When Ba$_{2}$HgTeO$_{6}$(10$\bar{1}$4) (R$\bar{3}$) is calculated with band alignment in G0W0 (on r2SCAN's bands), the ionisation energy by G0W0 is 7.39 eV and the electron affinity by G0W0 at the most stable face is 5.36 eV. When TiO$_{2}$ (P4/nmm) is calculated with r2SCAN+D4, the volume is 10.5 Å³/atom. Measurements on TiO2 (P42/mnm) find a volume of 10.41 Å³/atom (diffraction). When AgCdSb$_{2}$O$_{7}$ (Imma) is calculated with r2SCAN meta-GGA, the energy of formation is -1.27 eV/atom. When ReRh$_{2}$Ir (P3m1) is calculated with r2SCAN meta-GGA, the volume is 14.1 Å³/atom. We ran r2SCAN+rVV10 on AcPtSn(101) (Pnma) and found that its work function is 2.63 eV. When KCl$_{3}$ (Pnnm) is calculated with r2SCAN+rVV10, the density is 2.15 g/cm³ and the cohesive energy is 2.48 eV/atom. When Cs$_{4}$Sb$_{2}$O$_{5}$ (Cm) is calculated with r2SCAN meta-GGA, the energy of formation is -1.64 eV/atom. When Th$_{2}$Rh$_{2}$In (P4/mbm) is calculated with r2SCAN meta-GGA, the density is 11.41 g/cm³, the energy above competing phases is -14 meV/atom, the cohesive energy is 5.96 eV/atom and the states at Fermi level is 0.56 per eV per atom. When Zr$_{2}$GaC MAX phase(0001) is calculated with r2SCAN+rVV10, the surface energy is 2.21 J/m2. When HfO2: monoclinic HfO2 with 1 Ag, 2 N and 1 H added, and 3 O removed, structure d987ec is calculated with r2SCAN meta-GGA, the energy from the start is -0.19 eV. We ran r2SCAN meta-GGA on LiLa$_{2}$HO$_{3}$ (Immm) and found that its density is 6.38 g/cm³, its energy above competing phases is -17 meV/atom and its cohesive energy is 5.69 eV/atom. In the lab, LiLa2HO3 (Immm) shows a density of 6.4 g/cm³ (orthorhombic, approximate value). We ran r2SCAN meta-GGA on Be$_{3}$HCO$_{3}$(OH) (Pm) and found that its calculated band gap is 5.47 eV. When Rh$_{6}$InGe$_{4}$ (P$\bar{6}$m2) is calculated with DFT (PBE), the net moment is 0.00 μB/atom. We ran r2SCAN+D3 on La(SO$_{4}$)Br (R3m) and found that its volume is 17.2 Å³/atom. When ZnZrTa$_{2}$O$_{8}$ (P2) is calculated with HSE06 hybrid DFT, the calculated band gap is 5.29 eV. We ran r2SCAN on BAs containing 10^18.63 Be atoms/cm³, grown at 900 °C and anion richness 1 (0 = anion-poor, 1 = anion-rich) and found that its log10 of the holes per cm³ is 18.63, its acceptor level is 0.0464 eV, its log10 of the solubility per cm³ is 19.52 and its supersaturation is -0.408 eV.